Computed values

optB88-vdW predicts that La3YLu2Sb3Bi3 [Cm] (remark: doubtful: it includes the strain energy of another functional's geometry) has a formation energy of -1.1 eV per atom. HSE06+BSE predicts that Fr2AgGaF6 [Fm-3m] (+0.75% biaxial strain in the (111) plane) has a binding energy of the lowest direct exciton of 2.261 eV. PBEsol+SOC gives SnPbGe3Si3 [Pm] (+2% biaxial strain in the (001) plane) a calculated band gap of 0.0 eV. r²SCAN predicts that In2Ga2S5Se [C2] (-3% uniaxial strain along [100]) (remark: without LO-TO splitting) has a highest zone-center phonon frequency of 361 cm⁻¹. PET-OMAD-S (machine-learned potential) predicts that ZnGeO3 [Amm2] has a volume of 14 Å³ per atom. TM predicts that loellingite iron diarsenide (at 8 GPa) has a volume of 14 Å³ per atom. When FeAs2 (Pnnm) at ambient pressure is measured, the volume is 15.23 Å³/atom (diffraction). r²SCAN predicts that PtPd3 [I4/mmm] has a volume of 15 Å³ per atom. r²SCAN gives cadmium diphosphide [I4122] an elastic constant C33 of 116.2 GPa, an elastic constant C44 of 41.93 GPa and a Poisson's ratio (Hill average) of 0.272. HSE06 predicts that Nb5Zn [P-62m] has a density of states within about 0.2 eV of the Fermi level of 0.985 states/eV per atom. SCAN+rVV10 gives MgCd2STe2 [Cm] a formation energy of -0.7 eV per atom. HSE06 predicts that ScSbV2O8 [P2] has a calculated smallest direct gap of 3.629 eV. HSE06 gives Ca3Cu2Zn2P4 [P-3m1] (-4.5% uniaxial strain along [0001]) a calculated smallest direct gap of 0.960 eV. PBEsol gives sodium auride [Fm-3m] a calculated smallest direct gap of 1.474 eV. r²SCAN gives TiMoSi2C4 [P3m1] (at 16 GPa) a lowest optical phonon at the zone centre (negative if imaginary) of 102.5 cm⁻¹. AM05 gives Zn2Si [R-3m] a density of states within about 0.2 eV of the Fermi level of 0.307 states/eV per atom. r2SCAN+rVV10 gives TaNbCo4B4 [Cmmm] a volume of 9 Å³ per atom.